DFT results

Ca2HfRuO6 (I4/m) / PBEsol / density 6.311 g/cm³ / mean distance to the nearest neighbour 2.069 Å / lattice constant a 5.483 Å / lattice constant c 7.976 Å / mean distance from the Ca site to its 12 nearest neighbours 2.785 Å
MgCd2ZnO4 (Amm2), -3.6% biaxial strain in the (001) plane / PBEsol / volume 13.6 Å³ per atom
Cu2CdGeO4 (I4mm) / PBEsol / volume 11.9 Å³ per atom
MgCdCl4, 2D form, +0.75% biaxial strain in its plane / r²SCAN+D3(BJ) / ionization energy 8.32 eV
rock-salt terbium arsenide, +0.5% uniaxial strain along [110] / r2SCAN / density of states within about 0.2 eV of the Fermi level 0.058 states/eV per atom / spin polarisation near the Fermi level 66.25 % / largest spin moment on one atom 5.828 μB / energy relative to the unstrained cell 0.017 meV/atom / uniaxial stress, positive in tension 0.201 GPa; vs experiment: unstrained TbAs (Fm-3m): ordered moment = 7.7 μB (powder, for Tb, neutron diffraction)
Al2Co (P-3m1) / SevenNet-l3i5 (machine-learned potential) / formation energy -0.31 eV per atom
Pb2HfSnO6 (P4/mmm) / PBEsol / calculated band gap 2.22 eV
rubidium iodide (P63/mmc), at 1 GPa, started as wurtzite / GW (G0W0 from PBE) / calculated band gap 5.96 eV; vs experiment: RbI (rocksalt, Fm-3m) at ambient pressure: band gap = 6.1 eV